Calculated properties

Lu17Al6MoO36 [No. 1] was studied in PBE0, where its average volume per atom equals 12.4 A^3/atom.
YMgGe [P-62m] was studied in LDA, where its average volume per atom equals 20.8 A^3/atom.
Within r²SCAN, Fe3Pd5 [No. 65] is found to have an average volume per atom of 14.1 A^3/atom.
Y16ZrRu15O48 [P-1] was studied in r²SCAN, where its average volume per atom equals 11.5 A^3/atom.
Within HSE, AgMgVO4 [No. 62] is found to have an average volume per atom of 12.1 A^3/atom.
Ba7La16Cu4CoPt4O40 [P1] was studied in HSE, where its average volume per atom equals 15.5 A^3/atom.
MnRuSn4 [No. 97] was studied in r²SCAN, where its average volume per atom equals 20.0 A^3/atom.
Cd2Sn2As3N [No. 5] was studied in r²SCAN, where its average volume per atom equals 24.5 A^3/atom.
ScAsTe [No. 62] was studied in rev-vdW-DF2, where its average volume per atom equals 22.2 A^3/atom.
Within r²SCAN+rVV10, ordered HgTe0.5S0.5 [No. 156] is found to have an average volume per atom of 30.1 A^3/atom.
Cd12Zn3NiTe16 [No. 42] was studied in r²SCAN+rVV10, where its average volume per atom equals 32.6 A^3/atom.
Within r²SCAN+rVV10, Rh3Te4 [No. 12] is found to have an average volume per atom of 21.9 A^3/atom.
Within r²SCAN, YAlC [No. 129] is found to have an average volume per atom of 16.8 A^3/atom.
DyPdTl [No. 189] was studied in r²SCAN, where its average volume per atom equals 21.9 A^3/atom. Experiment gives DyPdTl (P-62m) a volume of 21.39 Å³/atom (diffraction).
Within GGA-PBEsol, Fe2Ga3 [No. 164] is found to have an average volume per atom of 14.1 A^3/atom.
Within r²SCAN+rVV10, AgGa2AsSe2 [No. 9] is found to have an average volume per atom of 23.9 A^3/atom.